| Crystal | Symmetry | Case | experimental value | Functional | Remark | Result |
|---|---|---|---|---|---|---|
| BaTl2 | P63/mmc | +0.5% biaxial strain in the (0001) plane | - | LDA | - | strain energy 0.449 meV atom⁻¹; average of the two in-plane principal stresses (tension taken as positive) 0.441 GPa |
| YCu4Al8 | I4/mmm | +1% biaxial strain in the (100) plane | - | SevenNet-l3i5 (machine-learned potential) | - | average volume per atom 15 Å^3/atom |
| Mo2S2SeTe | P3m1 | -3% biaxial strain in the (0001) plane | - | rev-vdW-DF2 | - | relative change in the (0001) interplanar spacing 1.423 % |
| rhombohedral CaGe7Ni3 | #167 | - | - | PBE | - | average volume per atom 16 Å^3/atom |
| tetragonal MgO2Zn | #115 | -1% biaxial strain in the (001) plane | MgO2Zn (alloy, P63mc): band gap 4.5 eV (film) | GW (G₀W₀@PBE) | - | calculated E_g^dir 3.599 eV |
| cubic MnTe | #225 | - | MnTe (hexagonal NiAs type, P63/mmc): ordered moment 4.8 μB (for Mn, neutron diffraction) | rSCAN | not the ground state | electronic DOS in a window of about ±0.2 eV centered on the Fermi energy 0.235 states/eV per atom; average Fermi velocity 4.879 10⁵ m/s; spin polarization P close to the Fermi level 49.23 %; maximum site-projected spin moment 4.376 μB |
| P2Te4Ti3Zr | - | two-dimensional crystal, +4.5% biaxial strain in its plane | - | PW91 | - | electronic DOS in a window of about ±0.2 eV centered on the Fermi energy 0.385 states/eV per atom |
| Mn3Ni3Cd2C2 | P4mm | - | - | PET-OMat-S (machine-learned potential) | without LO-TO splitting | ω_max(Γ) 616 cm^-1 |
| trigonal SSe5Sn3 | #156 | -1% biaxial strain in the (0001) plane | unstrained SSe5Sn3 (alloy, P-3m1): optical gap 1.41 eV (300 K, piezoreflectance) | HSE06@PBE | - | calculated E_g^dir 1.412 eV |
| orthorhombic AgAl | #65 | at 2.5 GPa | - | LDA | - | electronic DOS in a window of about ±0.2 eV centered on the Fermi energy 0.257 states/eV per atom; average Fermi velocity 10.50 10⁵ m/s |
| pyrochlore Hf2O7Y2 | #227 | -1% biaxial strain in the (001) plane | - | MACE-MPA-0+D3(BJ) (machine-learned potential) | - | average volume per atom 13 Å^3/atom |
| trigonal Ge5Si5Sn2 | #156 | - | - | MACE-MPA-0 (machine-learned potential) | - | formation energy per atom 0.1 eV atom⁻¹ |
| tetragonal CNa2SeZn2 | #99 | +1.2% uniaxial strain along [001] | - | PBEsol | - | direction-averaged hole mass m_h (harmonic mean) 0.694 m0; strain energy -0.007 meV atom⁻¹; uniaxial stress σ (positive in tension) 0.444 GPa |
| orthorhombic HfO4Sn | #65 | -2.4% uniaxial strain along [001] | - | PET-MAD-S 1.6+D3(BJ) (machine-learned potential) | - | softest optical mode frequency at q = 0 (negative if unstable) 93.02 cm^-1 |
| monoclinic MgO6V2 | #12 | - | - | PBE | - | direction-averaged hole mass m_h (harmonic mean) 3.500 m0 |
| trigonal Ga2InLuO6 | #164 | - | - | PBE | - | effective mass of electrons 0.29 m0 |
| TiAl2 | Cmmm | -2.4% uniaxial strain along [100] | - | PBE | - | softest optical mode frequency at q = 0 (negative if unstable) 219.3 cm^-1 |
| orthorhombic GeO4Si | #65 | +0.8% biaxial strain in the (001) plane | - | GLLB-SC | - | calculated band gap 5.3 eV |
| trigonal Hf2S3Se | #156 | - | - | PBE+D3(BJ) | - | effective mass of electrons 0.54 m0 |
| trigonal NbS4Te4W3 | #156 | - | - | r²SCAN+D3(BJ) | - | formation energy per atom -0.6 eV atom⁻¹ |
| orthorhombic PtSiZr | #62 | - | volume 16.17 Å³/atom (295 K, diffraction) | r²SCAN | - | average volume per atom 16 Å^3/atom |
| rhombohedral In2Li3 | #166 | - | - | PBE | - | electronic DOS in a window of about ±0.2 eV centered on the Fermi energy 0.217 states/eV per atom |
| cubic double perovskite O6Sr2WZn | - | at 2 GPa | - | PBE | - | calculated E_g^dir 3.139 eV |
| monoclinic In5N2P3 | #8 | -1% biaxial strain in the (11-20) plane | - | BLYP | - | electronic DOS in a window of about ±0.2 eV centered on the Fermi energy 0.086 states/eV per atom |